Calculated properties

## Zn6S2SeTe3 in P3m1
DFT-PBEsol results
lattice constant a: 4.066 Å
lattice constant c: 20.03 Å

## CrFeO3 in R-3, neutral V_Cr defect, 40-atom cell, from the pure elements
r2SCAN+rVV10 results
formation energy: 6.89 eV

## Ga5As4Bi in Cm, P_As defect (site 2 of 2), 1 in 12
PET-OMAD-S (machine-learned potential) results
substitution energy: -0.11 eV

## La3Ni2B2N3 in I4/mmm
DFT-PBE results
remark: doubtful: it includes the strain energy of another functional's geometry
formation energy: -1.01 eV per atom

## Ta2W3Ge5Si5 in Cm, neutral Si vacancy (next to 3 Ge, 2 Si, 1 Ta and 4 W), 45-atom cell, from the pure elements
PET-OMat-S (machine-learned potential) results
formation energy: 2.03 eV

## SnSi5C6 in P3m1, N_C defect (site 2 of 6), 1 in 24
DFT-PBE results
remark: doubtful: it includes the strain energy of another functional's geometry
substitution energy: -0.29 eV

## Ta3VSe8 in C2/m, nanosheet, 1 layer
PBE+D3(BJ) results
formation energy: -0.65 eV per atom

## In4GaP4As in Cm
PET-OMat-S+D3(BJ) (machine-learned potential) results
lowest optical phonon at the zone centre (negative if imaginary): 47.24 cm⁻¹

## Li4Ag2InBi in R3m
MACE-MPA-0 (machine-learned potential) results
formation energy: -0.33 eV per atom

## MgFe2O3 in I4/mmm, (001) surface, 12.9 Å film
DFT-PBEsol results
mean distance to the nearest neighbour: 2.082 Å
distance between the film's outermost nuclei: 10.89 Å
shortest distance between two atoms: 2.060 Å

## CsKTaCl6 in I-4m2
DFT-PBE results
density: 3.365 g/cm³
mean distance to the nearest neighbour: 2.699 Å
mean distance from Cs to its 12 nearest neighbours: 3.672 Å
mean distance from K to its 12 nearest neighbours: 3.672 Å

## MgZn3O4 in R-3m, (11-20)-oriented surface, 7.6 Å film
DFT-r2SCAN results
ionization energy: 5.00 eV

## wurtzite ZnS
DFT-r2SCAN results
volume: 19.6 Å³ per atom
measured: volume 19.81 Å³/atom (diffraction)

## InAlAsSb in R3m, Sn_In defect, 1 in 7
PET-OMat-S (machine-learned potential) results
substitution energy: 0.53 eV

## GaAl5AsP5 in Pmm2
DFT-PBEsol results
remark: doubtful: it includes the strain energy of another functional's geometry
formation energy: -0.53 eV per atom

## LiMnF3 in R-3, Ni_Li defect, 1 in 8
DFT-r2SCAN results
lattice constant a: 5.275 Å
lattice constant c: 13.88 Å
mean distance from the doped site to its 6 nearest neighbours: 2.161 Å
change in volume per atom: 1.910 %

## Ga3AlO6 in R3
DFT-PBE results
volume: 9.7 Å³ per atom

## In2GaP2As in Imm2, (010) surface, 6.2 Å film
PBE+D3(BJ) results
ionization energy: 5.01 eV

## Ga5P4As in I-4
DFT-PBE results
hole mass (harmonic mean over directions): 0.173 m_e

## GaB2P3 in P3m1, Se_P defect (next to 1 B), 1 in 12
SCAN results
remark: doubtful: it includes the strain energy of another functional's geometry
substitution energy: 1.16 eV

## AlIn2GaAs4 in P-42m, Ge_In defect, 1 in 8
DFT-r2SCAN results
lattice constant a: 5.867 Å
lattice constant c: 5.908 Å
mean distance from the doped site to its 4 nearest neighbours: 2.533 Å
change in volume per atom: -0.341 %

## Ge2BiSbTe5 in Cm, (010)-oriented surface, 9.1 Å film
DFT-HSE06 results
remark: doubtful: the cell's symmetry or starting geometry may have kept it from a lower structure
electron affinity: 4.46 eV

## SiGeC2 in P-4m2, (100) surface, 11.0 Å film, hydrogen-capped
PET-OMAD-S (machine-learned potential) results
surface energy relative to the bulk and H2 molecules: -0.239 J/m²

## Mg2ZnO3 in Immm, (001)-oriented surface, 18.1 Å film
PBE+D3(BJ) results
electron affinity: 2.91 eV

## rutile SnO2 in P42/mnm, (001) surface, 4.8 Å film
GLLB-SC results
calculated smallest direct gap: 2.858 eV
measured: bulk SnO2 (rutile, P42/mnm): band gap 3.5 eV

## TaGe2, (0001) thin film, about 9 Å thick
DFT-PBEsol results
density of states within about 0.2 eV of the Fermi level: 0.808 states/eV per atom

## TiVO4 in Cmmm, (100)-oriented surface, 12.9 Å film
DFT-PBEsol results
density of states within about 0.2 eV of the Fermi level: 0.294 states/eV per atom
spin polarisation near the Fermi level: 95.57 %
largest spin moment on one atom: 0.942 μB

## Zr3CN2 in Immm
DFT-PBEsol results
volume: 12.1 Å³ per atom

## W2SSe3 in C2/m, nanosheet, 1 layer
rev-vdW-DF2 results
calculated band gap: 1.64 eV

## chalcopyrite ZnGeAs2
DFT-PBE results
remark: doubtful: it includes the strain energy of another functional's geometry
formation energy: -0.12 eV per atom
measured: formation enthalpy -73.2 kJ/mol

## ScCu2AlO4 in P2/m, neutral Sc vacancy, 32-atom cell
DFT-PBE results
mean outward shift of the defect site's first shell of neighbours: 0.162 Å
largest shift of a host atom: 0.222 Å

## InCu3O2 in P2
MACE-MPA-0 (machine-learned potential) results
volume: 15.5 Å³ per atom